DFT results

crystal; symmetry; experiment; theory; result
tetragonal O₄PTb; -; -; LAK, under hydrostatic pressure; compression modulus 149 GPa
TeCl4; C2/c; -; r2SCAN0; "a-axis lattice constant 17.378 Å; b 10.648 Å; unit-cell parameter c 15.639 Å; β 116.87 deg"
InKSe₂; C2/c, monoclinic; volume = 31.17 Å³/atom (diffraction); r2SCAN; volume per atom 32 Å^3/atom
MgSe₄SnSr; Fdd2, orthorhombic; -; optB86b-vdW; heat of formation -1.1 eV atom⁻¹
Rh₂SnTi; I4/mmm, tetragonal; -; PBE+D3; volume per atom 15 Å^3/atom
full-Heusler Co₂GaV; -; volume = 12.08 Å³/atom (diffraction); PET-OMATPES (a learned potential that was trained on r2SCAN), at its own relaxed structure and not DFT's; volume per atom 12 Å^3/atom
B₄O₇Sr; Pmn2₁, orthorhombic; a = 10.711, b = 4.427, c = 4.235 Å (diffraction, on the paper's own axes); vdW-DF-cx; "a-axis lattice constant 10.715 Å; b 4.430 Å; unit-cell parameter c 4.242 Å"
tetragonal BaO₂; I4/mmm, tetragonal; formation enthalpy = -630.1 kJ/mol (298 K); revPBE; heat of formation -1.7 eV atom⁻¹